First-principles data

## USbTe (#129)
DFT-r2SCAN results
D(E) averaged from about 0.4 eV below to about 0.4 eV above EF: 0.891 states/eV per atom
spin polarisation of the electronic states near the Fermi level: 76.60 %
largest on-site spin moment: 2.569 μB
observed: ordered moment 1.93 μB (tetragonal P4/nmm, single crystal, for U, magnetization)

## FeCo2NiSe6 (#146), Pt dopant on a Co site (site 2 of 2), 1 out of 6
DFT (LDA) results
D(E) averaged from about 0.4 eV below to about 0.4 eV above EF: 0.753 states/eV per atom

## CaPt2ZnSi (#129), neutral missing Pt atom (5-fold site), 30-atom simulation cell
optB88-vdW results
D(E) averaged from about 0.4 eV below to about 0.4 eV above EF: 0.488 states/eV per atom

## Ba4PdAg3 (#25), In dopant on a Pd site, 1 out of 4
DFT-r2SCAN results
D(E) averaged from about 0.4 eV below to about 0.4 eV above EF: 0.691 states/eV per atom

## SrAuSi (P-6m2), Ga substituting for Si, 1 in 8
DFT-r2SCAN results
D(E) averaged from about 0.4 eV below to about 0.4 eV above EF: 0.518 states/eV per atom

## Ca3Cu3Zn8 (C2/m), neutral Cu vacancy (4-fold site), 28-atom cell
DFT-r2SCAN results
D(E) averaged from about 0.4 eV below to about 0.4 eV above EF: 0.383 states/eV per atom

## YIn3N4 (Pm-3m), neutral N vacancy (next to 6 In), 32-atom cell
DFT-PBEsol results
D(E) averaged from about 0.4 eV below to about 0.4 eV above EF: 0.153 states/eV per atom

## CaF2-type PtAl2, Au dopant on an Al site, 1 out of 16
MGGAC results
D(E) averaged from about 0.4 eV below to about 0.4 eV above EF: 0.377 states/eV per atom

## Pd5Au2Ag (#55), Cu dopant on an Ag site, 1 out of 4
DFT-HSE06 results
D(E) averaged from about 0.4 eV below to about 0.4 eV above EF: 0.569 states/eV per atom

## LiSr3IrO6 (R-3c), Ru substituting for Ir, 1 in 4
DFT (LDA) results
D(E) averaged from about 0.4 eV below to about 0.4 eV above EF: 0.550 states/eV per atom
spin polarisation of the electronic states near the Fermi level: -11.05 %
total spin moment per cell: 3.033 μB
largest on-site spin moment: 0.787 μB

## Mg3YZn3 (#176), neutral missing Y atom, 28-atom simulation cell
SOGGA results
D(E) averaged from about 0.4 eV below to about 0.4 eV above EF: 0.452 states/eV per atom

## A15 Nb3Pt (Pm-3n), Al substituting for Nb, 1 in 24
HSEsol results
D(E) averaged from about 0.4 eV below to about 0.4 eV above EF: 0.715 states/eV per atom